{"compound": "Na2Al2Po3Te", "space_group": "No. 42", "method": "MS1", "enthalpy of formation [eV atom⁻¹]": -0.52}
{"compound": "ordered In0.5Al0.5Se", "space_group": "No. 140", "method": "hybrid DFT (HSE06)", "calculated bandgap [eV]": 0.00}
{"compound": "Ba4SbTe2Cl", "space_group": "No. 139", "method": "MS1", "calculated bandgap [eV]": 1.02}
{"compound": "Li2BaCaAs2", "space_group": "No. 164", "method": "MS1", "calculated smallest direct gap [eV]": 1.348}
{"compound": "Ti2VAlC2", "space_group": "No. 156", "method": "HSE03", "calculated bandgap [eV]": 0.00}
{"compound": "Cd2ZnSeTe2", "space_group": "No. 156", "method": "PET-OMAD-S (machine-learned potential)", "modulus of rigidity (Hill average) [GPa]": 16.49, "Hill-averaged Young's modulus [GPa]": 44.10, "elastic stiffness coefficient c11 [GPa]": 70.58, "elastic stiffness coefficient c12 [GPa]": 32.07, "elastic stiffness coefficient c13 [GPa]": 30.29, "elastic stiffness coefficient c33 [GPa]": 80.07}
{"compound": "Na2SnGeCl6", "space_group": "No. 146", "method": "DFT (PBEsol)", "bulk elastic modulus [GPa]": 10}
{"compound": "lanthanum aluminum germanide", "space_group": "No. 109", "system": "keeping the LaNiGe lattice", "method": "hybrid DFT (HSE06)", "calculated bandgap [eV]": 0.00, "experiment": "unstrained LaAlGe (body-centred tetragonal, LaPtSi type, I41md): band gap = 0 eV (metallic, no gap)"}
{"compound": "PtIn", "space_group": "R-3m", "method": "MS-B86bl", "volume [A^3/atom]": 17.6}
{"compound": "HgZn4Se2Te3", "space_group": "No. 160", "system": "-2.4% uniaxial deformation along [11-20]", "method": "DFT (PBEsol)", "lowest Γ-point phonon frequency excluding acoustic modes (imaginary reported as negative) [1/cm]": 17.93}
{"compound": "Hf2CuIr", "space_group": "Fm-3m", "method": "DFT (r2SCAN)", "calculated bandgap [eV]": 0.00}
{"compound": "Sc2AlN3", "space_group": "No. 164", "method": "DFT (r2SCAN)", "remark": "without LO-TO splitting", "ω_max(Γ) [1/cm]": 718}
{"compound": "Co2WAl", "space_group": "No. 123", "method": "DFT (PBEsol)", "remark": "without LO-TO splitting", "ω_max(Γ) [1/cm]": 363}
{"compound": "In2Ga2Sb3As", "space_group": "No. 156", "system": "(0001) biaxial strain, ε = +1.5%", "method": "DFT (r2SCAN)", "lowest Γ-point phonon frequency excluding acoustic modes (imaginary reported as negative) [1/cm]": 31.87}
{"compound": "Mg2Pt6B", "space_group": "No. 225", "method": "hybrid DFT (HSE06)", "enthalpy of formation [eV atom⁻¹]": -0.80}
{"compound": "AuCu2Zn", "space_group": "No. 123", "method": "optB88-vdW", "average DOS within approximately ±0.2 eV of the Fermi level [states/eV per atom]": 0.290, "average Fermi velocity [10⁵ m/s]": 10.72}